| Crystal | Space group | Functional | Result | lab value |
|---|---|---|---|---|
| LiOH·3H2O | P1 | the RPA on the rivals' mixture (on PBE's orbitals) | energy above the mixture of competing phases (RPA) 44 meV per atom | - |
| xenotime YPO4 | I41/amd | Slack's formula on r2SCAN's elastic constants | κ_lat at 300 K from Slack's equation 7.0 W m⁻¹ K⁻¹ | thermal conductivity = 12.02 W/(m K) (polycrystal, 98% dense, 293 K, from thermal diffusivity and specific heat) |
| HgWO4 | C2/c | DFT (r2SCAN) | density 9.07 g/cm³; energy above the convex hull of competing phases -29 meV per atom; atomization energy per atom 5.00 eV/atom | density = 9.212 g/cm³ (monoclinic) |
| W3Mo2Cl15 | C2/m | r2SCAN+U+rVV10 | E_f -1.17 eV/atom | - |
| GeSb2O6 | P312 | r2SCAN+rVV10 | V/N 12.2 Å³/atom | - |
| CsCl-type uranium monobismuthide | - | DFT-PBE | maximum local magnetic moment 2.60 μB; spontaneous magnetization 0.62 T; unsigned degree of spin polarisation at EF 86 %; energy change from FM to the most stable non-FM ordering 81 meV per magnetic atom | UBi (Fm-3m): ordered moment = 3 μB (for U) |
| Ca(BH4)2 | P-42m | hybrid DFT (HSE06) | calculated minimum direct energy gap 6.37 eV | - |
| K2MnTe2 | Ibam | r2SCAN+rVV10 | current spin polarization along the optimal direction 0.0 %; maximal altermagnetic spin-splitting energy 0.00 eV; average altermagnetic spin splitting 0.000 eV | - |
| Be11C4N2 | C2/m | DFT (r2SCAN) | magnetization M 0.00 Bohr magnetons per atom | - |
| BrLuS | Pmmn | G0W0 from r2SCAN | lowest direct r2SCAN+G0W0 bandgap 4.61 eV; difference between the direct and fundamental band gaps (G0W0 from r2SCAN) 0.00 eV | - |
| BrCl3CsFTh | Pnma | r2SCAN+rVV10 | density 3.70 g/cm³; atomization energy per atom 4.64 eV/atom | - |
| Ca2H6Os | Fm-3m | DFT (r2SCAN) | bulk modulus B 63 GPa | - |
| HBO2 (metaboric acid) | Cc | DFT (r2SCAN) | density 2.64 g/cm³; energy above the convex hull of competing phases 63 meV per atom; atomization energy per atom 5.50 eV/atom | HBO2 (I, cubic, P-43n): density = 2.486 g/cm³ |
| 3R-molybdenum(IV) sulfide | - | hybrid DFT (HSE06) | calculated minimum direct energy gap 2.14 eV | - |
| AgRbS | P63/mmc | r2SCAN+rVV10 | V/N 26.3 Å³/atom | - |
| BaLi2Sn | Pmmn | DFT-PBE | E_f -0.48 eV/atom | - |
| ilmenite-type sodium manganese trichloride | - | DFT (r2SCAN) | E_f -1.81 eV/atom | formation enthalpy = -214.5 kcal/mol (298 K, solution calorimetry) |
| Ge2Na2O7Pb2 | P-3 | DFT (r2SCAN) | V/N 15.3 Å³/atom | - |
| As2CaCuRu | P4/nmm | r2SCAN+rVV10 | magnetization M 0.00 Bohr magnetons per atom | - |
| TiNiGe | Pnma | hybrid DFT (HSE06) | calculated energy gap 0.00 eV | - |
| CdF5Rb3 | P4/mmm | hybrid DFT (HSE06) | calculated minimum direct energy gap 6.55 eV | - |
| Ti7In2B10 | P-6m2 | DFT-PBE | shear modulus 156 GPa; Young's modulus 364 GPa | - |
| beta-As2BaZn2 | - | LAK | calculated minimum direct gap minus fundamental gap with the LAK functional 0.44 eV | - |
| LiCaFe4As4 | P4/mmm | DFT (r2SCAN) | density 5.19 g/cm³; atomization energy per atom 3.77 eV/atom; Fermi-level density of states 0.629 per eV per atom | - |